Calculated properties

We ran HSE06 with spin-orbit coupling where it matters, at 300 K on ErOSi (space group #166) (remark: without spin-orbit coupling) and found that its density-of-states mass of the electrons in HSE06 is 2.95 mₑ.
When BeCd4Se5 (space group #82) is calculated with G0W0 from r2SCAN, the theoretical band gap by G0W0 to which the spectrum is moved is 2.23 eV and the theoretical band gap by G0W0 is 2.23 eV.
We ran DFT (r2SCAN) on CaSb3 (space group P-1) and found that its volume is 30 Å³ per atom.
When NbO8Rb3 (space group #121) is calculated with DFT (r2SCAN), the theoretical band gap is 3.3 eV.
When YPdAg (space group Cmcm) is calculated with r2SCAN+rVV10, the shear modulus is 30 GPa and the Young's modulus is 82 GPa.
We ran DFT (r2SCAN) on a (310)-oriented filled skutterudite Co4Sb12Sn surface (without spin polarization) and found that its surface energy is 0.8 J/m².
When ν-DyBO3 (space group P-1) (gap: HSE06, wavelength: 589, thickness: 500) is calculated with r2SCAN with independent particles and HSE06's gap, the spread of the onset of absorption between polarisations is 0.09 eV, the absorption coefficient at 589 nm is 0.00 per μm, the limiting solar efficiency of a film 500 nm thick is 0.0 %, the electronic permittivity by independent particles is 3.24 and the Abbe number is 64.7.
We ran DFT (r2SCAN) on CsCl-type IrGa (space group Pm-3m) and found that its volume is 14 Å³ per atom. Measurements on IrGa (Pm-3m) find a volume of 13.55 Å³/atom (diffraction).
When a (110)-oriented Cd2HgS3 surface (space group #36) is calculated with DFT (r2SCAN), the surface energy is 0.3 J/m².
When AlGeP (space group #156) is calculated with hybrid DFT (HSE06), the theoretical band gap is 1.3 eV.
When the (11-20) surface of Rb3Se2S (space group P-62m) is calculated with r2SCAN+rVV10 (remark: may be polar), the surface energy is 0.4 J/m².
When ordered MgTe0.75Se0.25 (space group #115) is calculated with r2SCAN+rVV10 with independent particles and HSE06's gap, at long wavelengths, the long-wave birefringence by independent particles is 0.010 and the long-wave refractive index by independent particles is 2.23.